Simulation summary

Calculations on gamma-TiAl (space group P4/mmm) with PBE yield a cell parameter a of 2.824 Å, a c-axis length of 4.065 Å, a crystal density of 3.834 g cm⁻³, an average distance from each atom to its closest neighbor of 2.824 Å, a shortest center-to-vertex distance in the Ti coordination polyhedron of 2.824 Å and a largest Ti–ligand distance in the first coordination shell of 2.849 Å. In experiments on TiAl (tetragonal P4/mmm), a = 2.831, c = 4.067 Å (phase in multiphase Ta-doped Ti-Al alloy, XRD Rietveld refinement). In experiments on TiAl (γ, P4/mmm), the density is 3.83 g/cm³.

Calculations on rutile titanium dioxide (ε_[100] = -2%, uniaxial) with PBEsol yield a cell volume per atom of 10.3 Å³ per atom. In the lab, unstrained TiO2 (P42/mnm) shows a volume of 10.39 Å³/atom (diffraction).

With PBE0@PBE, we obtain for niobium pentoxide (Nb2O5) (space group Pmmn) a calculated bandgap energy of 4.87 eV. Measurements on Nb2O5 (amorphous) find a band gap of 3.4 eV.

Calculations on NiCu (space group C2/m) with LDA yield a shortest center-to-vertex distance in the Ni coordination polyhedron of 2.409 Å and a largest Ni–ligand distance in the first coordination shell of 2.476 Å.

With PBEsol, we obtain for ZrTa4W3C8 (space group R3m) (-2.4% (0001) biaxial strain) a cell volume per atom of 10.6 Å³ per atom.

With LDA, we obtain for ScInAlN3 (space group I4mm) an average electron effective mass of 0.28 m_0.

With vdW-DF-C09, we obtain for CoPtNi6Si4 (space group Pm) (+0.8% uniaxial strain along [010]) a DOS within ~0.4 eV of E_F of 0.448 states/eV per atom.

With PET-OMAD-S (machine-learned potential), we obtain for K3NaCr2O8 (space group P-3m1) (at p = 1.5 GPa) (remark: without LO-TO splitting) a highest phonon wavenumber at q = 0 (without LO–TO splitting) of 978 1/cm. In the lab, K3NaCr2O8 (P-3m1) at ambient pressure shows a highest zone-centre phonon of 943.5 cm⁻¹ (powder, 297 K, infrared absorption).

With PBEsol, we obtain for Ga2AlP3 (space group Cc) (remark: doubtful) an average electron effective mass of 0.33 m_0.

Calculations on TbCo4P12 (space group Im-3) with PBE yield a cell volume per atom of 13.9 Å³ per atom.

With PBE, we obtain for cerium phosphide (CeP) (space group Fm-3m) a total magnetic moment per atom of 0.22 Bohr magnetons per atom.

Calculations on Na2MgSe2 (space group Ibam) (ε_[001] = -2.4%, uniaxial) with PBEsol (remark: without LO-TO splitting) yield a highest phonon wavenumber at q = 0 (without LO–TO splitting) of 369 1/cm.

Calculations on Ag6NBr3 (space group Fm-3m) with PBEsol yield a ΔH_f of 0.24 eV per atom.

Calculations on Ca3Pd2Ni2Bi8 (space group Pbam) with PBE yield a cell parameter a of 10.79 Å, a lattice parameter b of 16.91 Å and a c-axis length of 4.236 Å.

With revPBE, we obtain for Tl2NiZrTe4 (space group I-42m) a calculated bandgap energy of 0.00 eV.

With PW91, we obtain for Zr3VC4 (space group Pm-3m) (on the lattice of Zr3TaC4) a DOS within ~0.2 eV of E_F of 0.365 states/eV per atom and a largest local spin magnetic moment μ_spin of 0.000 μ_B.

Calculations on VO2 (space group I41/amd) with PBEsol yield a crystal density of 4.322 g cm⁻³, an average distance from each atom to its closest neighbor of 1.903 Å, a cell parameter a of 3.735 Å, a c-axis length of 9.138 Å and an average of the 6 shortest interatomic distances from the V site of 1.908 Å. In experiments on VO2 (monoclinic, P21/c), the density is 4.65 g/cm³ (X-ray density).

Calculations on HfZrSiGeO8 (space group Imm2) with SevenNet-0 (machine-learned potential) yield a cell volume per atom of 10.9 Å³ per atom.

With PBEsol, we obtain for Ba2Cu2PSb (space group P-6m2) a ΔH_f of -0.70 eV per atom.

Calculations on BaSrCa2Ti4O12 (space group I4/mmm) (+2% (001) biaxial strain) with PBE yield a calculated E_g^dir of 1.820 eV.

With optB88-vdW, we obtain for hcp hafnium a cell volume per atom of 22.1 Å³ per atom. In experiments on Hf (P63/mmc), the volume is 22.38 Å³/atom (diffraction).

With PBEsol, we obtain for Cd2ZnS3 (space group C2) (ε_biax = +2% in the (001) plane, all other strains zero) a calculated E_g^dir of 1.099 eV.

With HSE06@PBE, we obtain for MgZn3O4 (space group P3m1) a calculated bandgap energy of 2.98 eV. Experimentally, Mg0.25Zn0.75O (alloy, wurtzite, P63mc) has a band gap of 3.8 eV (film, 300 K, optical absorption).

Calculations on gallium arsenide (GaAs) with r2SCAN yield a VRH shear modulus G of 46.14 GPa, a polycrystalline Young's modulus (Hill) of 114.2 GPa, a single-crystal elastic constant C11 of 116.1 GPa, a single-crystal elastic constant C12 of 50.94 GPa and a single-crystal elastic constant C44 of 58.24 GPa. When it is measured, the shear modulus is 46.6 GPa, the Young's modulus is 117 GPa, the C11 is 119.1 GPa, the C12 is 53.8 GPa (cubic, single crystal) and the C44 is 59.4 GPa (zinc blende, 300 K).

With PBEsol, we obtain for hafnium germanate (HfGeO4) (space group P-4m2) an average electron effective mass of 0.24 m_0.

Calculations on omega-phase titanium (+1% [11-20] uniaxial strain, lateral dimensions fixed) with PET-OMAD-S (machine-learned potential) yield a lowest ω_opt(Γ) (< 0 if imaginary) of 110.5 1/cm.

Calculations on InB5N5P (space group P3m1) with LDA (remark: doubtful: it includes the strain energy of another functional's geometry) yield a ΔH_f of -0.35 eV per atom.

Calculations on Cu6AlGa (space group Pmm2) (at p = 15 GPa) with PBE+D3 yield a DOS within ~0.2 eV of E_F of 0.289 states/eV per atom.

Calculations on Ge3Si3N8 (space group Pm) (-3% uniaxial strain along [001]) with PBE0@PBE yield a calculated E_g^dir of 5.740 eV.

Calculations on zirconium titanate (ZrTiO4) (space group Cmmm) (+1.5% [100]/[010] shear strain) with rigid-ion Morse (force field) (remark: without LO-TO splitting) yield a highest phonon wavenumber at q = 0 (without LO–TO splitting) of 910 1/cm. Experimentally, unstrained ZrTiO4 (alloy, Pbcn) has a highest zone-centre phonon of 799 cm⁻¹ (Raman spectroscopy).

Calculations on GaAlSb2 (space group R3m) with GLLB-SC yield an average electron effective mass of 0.05 m_0.

Calculations on InGaAl2Sb4 (space group P1) (P1 order with 58% unlike pairs) with PBEsol yield a cell volume per atom of 30.4 Å³ per atom.